Computed values

| crystal | symmetry | system | method | remark | computed VBM–CBM gap [eV] | experiment |
|---|---|---|---|---|---|---|
| Ag2Si | No. 129 | - | HSE06 | - | 0.0 | - |
| RbK2Cu3AsP | No. 160 | - | WC | - | 1.2 | - |
| LaRhC2 | No. 38 | - | PBEsol+DMFT | - | 0.0 | - |
| Li3AgCl4 | R3m | +2% biaxial strain in the (0001) plane, other dimensions held | r2SCAN | - | 3.2 | - |
| Ti2CuB2 | P4/mbm | - | HSE06 | - | 0.0 | - |
| ordered CsMg0.5Zn0.5As0.75P0.25 | No. 42 | - | PBEsol | - | 0.6 | - |
| ScLiGa2 | R-3m | on the lattice of ScCuGa2 | PBEsol | - | 0.0 | - |
| In4BNP4 | No. 8 | - | HISS | - | 0.9 | - |
| SnGeSi | No. 156 | -1% biaxial strain in the (0001) plane | HSE06 | doubtful | 0.2 | - |
| BaAu2GaGe | I-4m2 | -2.25% biaxial strain in the (110) plane, other dimensions held | HSE06 | - | 0.0 | - |
| ordered Mg0.4Hg0.2Zn0.4Se | No. 119 | at 1.5 GPa | HSE06 | - | 2.0 | - |
| MnRuNiAl | No. 216 | +2.25% uniaxial strain along [001] | HSE06 | - | 0.0 | - |
| SrRuO4F | No. 12 | - | HISS | doubtful | 2.2 | - |
| MgZn5O6 | P-3m1 | - | mBEEF | doubtful: the cell isn't fully relaxed | 1.9 | - |
| ZrPtSi2 | No. 166 | - | HSEsol | - | 0.0 | - |
| dilithium oxide (Li2O) | No. 225 | +2.4% biaxial strain in the (110) plane | r²SCAN+D3(BJ)-ATM | - | 5.6 | unstrained Li2O (Fm-3m): optical gap 6.6 eV (optical absorption) |